Computed values

HSEsol gives Ti2SnGeO8 (P-1) a calculated band gap Eg of 3.2 eV. PBE0@PBE gives a (100) thin film of Al1 Ga4 P5 (film thickness ~9 Å, {310}-oriented with respect to the parent cubic axes) a calculated band gap Eg of 2.5 eV. HSE06@PBE predicts that N2 O2 W1 Zr1 (Pc) has a calculated band gap Eg of 2.0 eV. DFT-PBE predicts that rock-salt lead selenide (Fm-3m) has a calculated band gap Eg of 0.4 eV. When it is measured, the band gap is 0.28 eV (cubic). GW (G0W0 from PBEsol) gives Pb2 Se1 Te1 (P4/mmm) a calculated band gap Eg of 0.5 eV. In the lab, PbSe0.5Te0.5 (alloy, Fm-3m) shows a band gap of 0.3 eV (300 K, optical gap). DFT (LDA) gives a sheet of HfZrTiSe6 (Cm) (2 layers) a calculated band gap Eg of 0.0 eV. HSE06@PBE predicts that zinc-blende cadmium telluride (F-43m) has a calculated band gap Eg of 1.6 eV. As measured, it has a band gap of 1.5 eV (bulk). DFT-PBE gives the As1 Au2 La2 Sn1 (11-20) surface (P-6m2) (4.7 Å slab) a calculated band gap Eg of 0.0 eV. DFT-PBE gives a 2D form of Bi3 S1 Sb3 Se8 a calculated band gap Eg of 0.6 eV. DFT-PBE gives the (11-20) surface of CdZnO2 (R3m) (5.1 Å film) a calculated band gap Eg of 1.1 eV. r²SCAN+D3(BJ) predicts that a 2D form of Ga1 In5 Se6 (Cm) (2-layer) has a calculated band gap Eg of 1.5 eV. GLLB-SC gives a (110) thin film of indium phosphide (thickness: approx. 13 Å) a calculated band gap Eg of 1.9 eV.